Calculated properties

Formula & Space group & Method & Volume per atom [Å³ per atom] & expt. \\
\hline
In$_{4}$PN$_{3}$ & #215 & PET-OMAD-S (machine-learned potential) & 17.7 & - \\
BiAs (bismuth arsenide) & #160 & PET-OMat-S (machine-learned potential) & 28.9 & - \\
TiNbGeSi$_{3}$ & #21 & PBE & 15.0 & - \\
PbSi$_{2}$Ge$_{3}$ & #156 & PBE & 25.4 & - \\
L10 NiZn & - & PBEsol & 11.5 & volume = 12.19 Å³/atom (diffraction) \\
ordered Cd$_{0.5}$Hg$_{0.5}$Te & #8 & Stillinger-Weber (force field) & 33.8 & - \\
Ge3Si3N8 & Pm & PET-OMat-S (machine-learned potential) & 11.6 & - \\
ordered SnSi$_{0.5}$Ge$_{1.5}$N$_{4}$ & #6 & PET-OMat-S (machine-learned potential) & 13.6 & - \\
ordered Sc$_{0.5}$Ga$_{0.5}$N & #8 & PBEsol & 12.4 & - \\
HfAl & #187 & r2SCAN+D3(BJ)-ATM & 19.2 & - \\
ordered Ta$_{0.5}$Nb$_{0.5}$O$_{2}$ & #47 & PBEsol & 11.7 & - \\
ordered Sn$_{0.5}$Si$_{0.5}$O$_{2}$ & #30 & PBEsol & 9.8 & - \\